Task: estimate the r2SCAN meta-GGA result for Li2Na (Fd-3m, cubic) (pressurized to 2.5 GPa).
Answer: DOS near E_F (about ±0.2 eV) 0.421 states/eV per atom

Q: What does revPBE give for MoAs (I41md)?
A: The DOS near E_F (about ±0.2 eV) is 0.687 states/eV per atom and the mean carrier speed at the Fermi energy is 3.537 10⁵ m/s.

Task: estimate the DFT (PBEsol) result for Ni5CoFeMn (Pmm2, orthorhombic) (+2.4% (001) biaxial strain).
Answer: DOS near E_F (about ±0.2 eV) 0.821 states/eV per atom, spin polarisation near the Fermi level -16.96 %, largest on-site spin moment 3.136 Bohr magnetons, elastic strain energy 9.330 meV per atom and average in-plane normal stress (+ tensile, − compressive) 5.375 GPa

Task: estimate the r2SCAN+rVV10 result for Ge2InSbTe5 (P3m1, trigonal) (uniaxially strained by +1.6% along [1-100], zero transverse strain).
Answer: DOS near E_F (about ±0.2 eV) 0.269 states/eV per atom, elastic strain energy 1.574 meV per atom and uniaxial stress (+ tensile, − compressive) 1.086 GPa

Task: estimate the DFT (PBEsol) result for CdAg2Li (Fm-3m, cubic).
Answer: DOS near E_F (about ±0.2 eV) 0.300 states/eV per atom and mean carrier speed at the Fermi energy 11.84 10⁵ m/s

Q: What does DFT (PBEsol) give for Co (Fm-3m, cubic) (-1.2% (001) biaxial strain)?
A: The DOS near E_F (about ±0.2 eV) is 1.135 states/eV per atom, the mean carrier speed at the Fermi energy is 3.731 10⁵ m/s, the spin polarisation near the Fermi level is -73.92 %, the largest on-site spin moment is 1.612 Bohr magnetons, the elastic strain energy is 2.682 meV per atom and the average in-plane normal stress (+ tensile, − compressive) is -3.475 GPa.
In the lab, Co (cubic close-packed (fcc), nanocrystalline, Fm-3m) shows an ordered moment of 1.8 μB (film, 21.6 nm, for Co, 300 K, SQUID magnetometry).

Q: What does r2SCAN meta-GGA give for Cu2Li (P-3m1, trigonal)?
A: The DOS near E_F (about ±0.2 eV) is 0.276 states/eV per atom and the mean carrier speed at the Fermi energy is 9.883 10⁵ m/s.

Task: estimate the SCAN result for Fe4DyLu (F-43m, cubic) (+2.4% (001) biaxial strain).
Answer: DOS near E_F (about ±0.2 eV) 0.890 states/eV per atom, spin polarisation near the Fermi level -36.69 % and largest on-site spin moment 5.432 Bohr magnetons

Task: estimate the DFT (PBEsol) result for MoNbSe4 (P-6m2).
Answer: DOS near E_F (about ±0.2 eV) 0.459 states/eV per atom

Task: estimate the DFT (PBE) result for NiFeB2 (Amm2, orthorhombic) (-1.2% (001) biaxial strain).
Answer: DOS near E_F (about ±0.2 eV) 0.393 states/eV per atom, mean carrier speed at the Fermi energy 3.444 10⁵ m/s, spin polarisation near the Fermi level 7.89 %, largest on-site spin moment 1.171 Bohr magnetons, elastic strain energy 3.504 meV per atom and average in-plane normal stress (+ tensile, − compressive) -5.810 GPa

Task: estimate the DFT (PBEsol) result for InCuSi (I4mm, tetragonal).
Answer: DOS near E_F (about ±0.2 eV) 0.411 states/eV per atom and mean carrier speed at the Fermi energy 10.31 10⁵ m/s

Q: What does DFT (PBE) give for A15 RhNb3 (under uniaxial strain of +1.5% in the [110] direction)?
A: The DOS near E_F (about ±0.2 eV) is 0.770 states/eV per atom, the elastic strain energy is 2.144 meV per atom and the uniaxial stress (+ tensile, − compressive) is 2.936 GPa.

Q: What does RPBE give for Fe2LaP2 (I4/mmm, tetragonal)?
A: The DOS near E_F (about ±0.2 eV) is 0.699 states/eV per atom.

Task: estimate the DFT (PBE) result for Mn6AlGaC2 (Fm-3m) (+1.6% uniaxial strain along [111], other dimensions held) (remark: doubtful).
Answer: DOS near E_F (about ±0.2 eV) 0.757 states/eV per atom

Task: estimate the DFT (PBE) result for GaPb3 (P63/mmc) (+1% biaxial strain in the (0001) plane).
Answer: DOS near E_F (about ±0.2 eV) 0.574 states/eV per atom and average in-plane normal stress (+ tensile, − compressive) 0.718 GPa

Q: What does DFT (PBE) give for TiHfSi2 (Cmmm, orthorhombic)?
A: The DOS near E_F (about ±0.2 eV) is 0.522 states/eV per atom.

Task: estimate the DFT-LDA result for Co2PdFe (I4/mmm, tetragonal).
Answer: DOS near E_F (about ±0.2 eV) 1.067 states/eV per atom, mean carrier speed at the Fermi energy 2.991 10⁵ m/s, spin polarisation near the Fermi level -69.45 % and largest on-site spin moment 2.669 Bohr magnetons

Q: What does r2SCAN+D3(BJ)-ATM give for SnTh (Pm-3m, cubic)?
A: The DOS near E_F (about ±0.2 eV) is 1.602 states/eV per atom and the mean carrier speed at the Fermi energy is 3.699 10⁵ m/s.

Task: estimate the DFT (PBE) result for a two-dimensional (2D) nanosheet of TiZrTe4 (in-plane strain: +1.5%, biaxial).
Answer: DOS near E_F (about ±0.2 eV) 0.375 states/eV per atom

Q: What does DFT (PBE) give for Mn2CsP2 (I4/mmm, tetragonal)?
A: The DOS near E_F (about ±0.2 eV) is 0.648 states/eV per atom, the spin polarisation near the Fermi level is -64.40 % and the largest on-site spin moment is 1.762 Bohr magnetons.
Measurements on it find an ordered moment of 2.94 μB (for Mn, at 3.5 K, by neutron diffraction, on a powder).

Q: What does r2SCAN+rVV10 give for WPtSe2Te2 (Pm, monoclinic)?
A: The DOS near E_F (about ±0.2 eV) is 0.332 states/eV per atom.

Q: What does PBE+SOC give for CuPt (P-6m2, hexagonal)?
A: The DOS near E_F (about ±0.2 eV) is 0.438 states/eV per atom and the mean carrier speed at the Fermi energy is 6.727 10⁵ m/s.

Q: What does DFT (PBEsol) give for a sheet of VS2 (+1.5% uniaxial strain in its plane, at right angles to a shortest lattice vector) (remark: doubtful)?
A: The DOS near E_F (about ±0.2 eV) is 0.449 states/eV per atom.

Q: What does r2SCAN meta-GGA give for NbBiSr2O6 (P4/mmm, tetragonal) (pressurized to 20 GPa)?
A: The DOS near E_F (about ±0.2 eV) is 0.138 states/eV per atom.